MACE-MPA-0 (machine-learned potential) run on In₆P₂NAs₃ in No. 157 finished: volume = 26 Å³/atom
PBEsol run on Ga8P5As2Sb in R3m finished: lattice constant a = 3.942 Å, lattice constant c = 77.45 Å, density = 4.704 g/cm³, mean distance to the nearest neighbour = 2.382 Å
PBEsol run on PbSnCdS3 in I4mm finished: lattice constant a = 4.068 Å, lattice constant c = 16.95 Å, density = 6.328 g/cm³, mean distance to the nearest neighbour = 2.650 Å
PBEsol run on aluminium antimonide, +1.6% biaxial strain in the (001) plane finished: volume = 30 Å³/atom [experimental value: unstrained AlSb (F-43m): volume 28.86 Å³/atom (diffraction)]
SevenNet-l3i5 (machine-learned potential) run on TeSiO4 in Cmmm finished: shear modulus (Hill average) = 93.02 GPa, Young's modulus (Hill average) = 246.5 GPa
r2SCAN run on Sr₂RuO₂S₂ in No. 44, +2% biaxial strain in the (001) plane finished: volume = 19 Å³/atom
PBE run on palladium finished: density of states within about 0.2 eV of the Fermi level = 2.261 states/eV per atom, mean Fermi velocity = 2.729 10⁵ m/s
PBEsol run on Rb₅CuSe₃ in No. 189 (remark: doubtful) finished: hole mass (harmonic mean over directions) = 2.719 m_e